Computed values

| crystal | symmetry | functional | atomic volume [Å^3/atom] | experiment |
|---|---|---|---|---|
| GaPt₅Y₂ | #107 | r²SCAN | 17.9 | - |
| ZrGeCl6 | C2/m | r2SCAN+rVV10 | 26.1 | - |
| C₇H₆N₄ | #14 | r2SCAN+rVV10 | 9.6 | - |
| Fe₂TaZr | #123 | r²SCAN | 15.2 | - |
| Y₅SeS₄ | #12 | r²SCAN | 21.6 | - |
| ZnNiY | #51 | r²SCAN | 17.9 | - |
| Co₃Fe₅ | #10 | r²SCAN | 11.5 | - |
| ZnCuPd₂Sc₄ | #166 | r²SCAN | 17.8 | - |
| YCuSe2 | P3m1 | r²SCAN | 23.1 | - |
| NiBaAs | #198 | r²SCAN | 23.2 | - |
| Ga₃PdSr₃Ge₂ | #189 | r²SCAN | 23.0 | - |
| hexagonal cesium cadmium trichloride | - | r2SCAN+rVV10 | 28.9 | volume 29.21 Å³/atom (diffraction) |
| AuCu₄Sc | #216 | r²SCAN | 13.7 | - |
| ScTi5Ru6 | Immm | r²SCAN | 14.7 | - |
| CrCs₃S₄ | #8 | r2SCAN+rVV10 | 32.2 | - |
| InRh₅Ca₂Ge₂ | #127 | r²SCAN | 17.1 | - |